First-principles data

orthorhombic FeSi2 by WC -> harmonic mean of the directional hole effective masses 0.247 m_0; vs experiment: hole mass 0.9 m_e (multi-band fit to Udono's measured conductivity)
triclinic C23H6F10O2S2 (P-1, No. 2), at a pressure of 1 GPa by r2SCAN+D3(BJ) (remark: doubtful: the cell isn't fully relaxed) -> harmonic mean of the directional hole effective masses 2.349 m_0
tetragonal ZrSnSe2S2 (P-4, No. 81), (110) in-plane biaxial strain of +2.4% by GLLB-SC (remark: doubtful) -> harmonic mean of the directional hole effective masses 2.093 m_0
Pb2CaB6O12 (R-3) by rev-vdW-DF2 -> harmonic mean of the directional hole effective masses 1.552 m_0
monoclinic BaZrHf2O7 (C2, No. 5), using the BaZrTi2O7 cell parameters by AM05 (remark: doubtful) -> harmonic mean of the directional hole effective masses 2.259 m_0
InSiTe3, free-standing 2D crystal, biaxially strained in plane by +3% by DFT (PBEsol) -> harmonic mean of the directional hole effective masses 0.355 m_0, strain energy per atom 15.48 meV/atom, mean in-plane stress (σxx + σyy)/2 (negative in compression) 1.825 N/m
rhombohedral Ge2Bi2S2Te3 (R3m, No. 160), +1.6% biaxial strain in (0001), no Poisson relaxation by rev-vdW-DF2 -> harmonic mean of the directional hole effective masses 0.504 m_0, strain energy per atom 4.022 meV/atom, mean in-plane stress (negative in compression) 1.454 GPa
B8 BeSe, at a pressure of 4 GPa by DFT (r2SCAN) -> harmonic mean of the directional hole effective masses 0.396 m_0